Simulation summary

wurtzite HgSe in P63mc, (10-10) surface, 11.3 Å film
functional: PBEsol
theoretical band gap: 0.27 eV
experiment: bulk HgSe (F-43m): band gap 0.0 eV (zero-gap material)

SnPtTeSSe2, sheet
functional: optB88-vdW
theoretical band gap: 0.97 eV

In$_2$GaS$_3$ (indium gallium sulfide), 2D sheet
functional: SCAN
theoretical band gap: 2.55 eV

Nb$_2$O$_5$ (niobia) in Pmmn
functional: GLLB-SC
theoretical band gap: 4.44 eV
experiment: Nb2O5 (phase not stated): band gap 3.48 eV

TiAs (titanium monoarsenide) in P6$_3$/mmc, (11$\bar{2}$0) facet, 5.4 Å film
functional: PBE
theoretical band gap: 0.00 eV

ordered Sb$_2$Se$_{1.5}$S$_{1.5}$, 2D sheet
functional: PBEsol
theoretical band gap: 1.03 eV

V$_2$Cl$_2$FBr$_3$, 2D sheet
functional: HSE03
theoretical band gap: 2.23 eV

Nb$_4$C$_3$N$_2$ in C2/m
functional: RPBE
theoretical band gap: 0.00 eV

Al$_2$B$_3$N$_5$ in C2
functional: PBE
theoretical band gap: 3.32 eV

gamma-tellurium(IV) oxide (010), 5.1 Å film
functional: HSE03
theoretical band gap: 4.03 eV
experiment: bulk TeO2 (amorphous): optical gap 3.79 eV (UV optical absorption)

beta-GaAlO$_3$ (100), 5.8 Å film
functional: HSE06@PBE
theoretical band gap: 5.07 eV
experiment: GaAlO3 (alloy, R-3c): band gap 6.45 eV (film, XPS energy-loss onset)

β-InGaO$_3$
functional: HSE06@PBE
theoretical band gap: 3.37 eV
experiment: band gap 3.3 eV (β-Ga2O3 type, approximate)

Ta$_2$Te (tantalum telluride) in P4/nmm, 2D sheet, 1 layer
functional: rev-vdW-DF2
theoretical band gap: 0.00 eV

NbWC$_2$ (niobium tungsten carbide) in P4/mmm
functional: RPBE
theoretical band gap: 0.00 eV

beta-trigermanium tetranitride (0001), 4.7 Å film
functional: PBEsol+D3(BJ)
theoretical band gap: 0.38 eV

ordered Sc$_{0.75}$Al$_{0.25}$N (010) in P2$_1$/m, 6.2 Å film
functional: SCAN
theoretical band gap: 1.49 eV

InTe (indium(II) telluride) in R3m, 2D sheet, 3 layers
functional: HSE06@PBE
theoretical band gap: 1.15 eV
experiment: InTe (P63/mmc): band gap 1.8 eV (film, 2 layers, scanning tunnelling spectroscopy)

ordered Al$_{0.5}$In$_{0.5}$N in P4/mmm
functional: HSE06@PBE
theoretical band gap: 2.37 eV
experiment: Al0.5In0.5N (alloy, wurtzite, P63mc): optical gap 2.56 eV (film, sputtered on sapphire, degenerate n-type 10^20-10^21 cm-3, Burstein-Moss shifted)

TiRuGe (titanium ruthenium germanide), (001) surface slab, about 12 Å thick (on the ordered crystal's own axes)
functional: PBEsol
theoretical band gap: 0.00 eV

2H-SnS2 in P-3m1
functional: PBE0@PBE
theoretical band gap: 2.76 eV
experiment: band gap 2.22 eV (CdI2 type, single crystal, 300 K, indirect, allowed transitions, optical absorption)

ordered Sc$_{0.5}$Al$_{0.5}$N in Pmn2$_1$
functional: GW (G0W0 from PBEsol)
theoretical band gap: 2.65 eV

ordered Ga$_{0.5}$Al$_{0.5}$As in Cm
functional: HSE06@PBE
theoretical band gap: 1.68 eV

wurtzite MgTe in P63mc, (11-20) surface, 11.4 Å film
functional: PBE0@PBE
theoretical band gap: 4.11 eV
experiment: bulk MgTe (β, wurtzite, P63mc): band gap 3.49 eV (direct)

SiO$_2$ (silicon(IV) oxide), (10$\bar{1}$0) surface slab, about 7 Å thick, with S for the outermost O
functional: HSE06@PBE
theoretical band gap: 2.63 eV